How well do first-principles methods describe CsSmO2 (P63/mmc)?

### Volume
| source | value | notes |
|---|---|---|
| r2SCAN | 19.53 Å³/atom | calculated |
| PBE | 19.93 Å³/atom | calculated |
| lab | 19.49 Å³/atom | diffraction |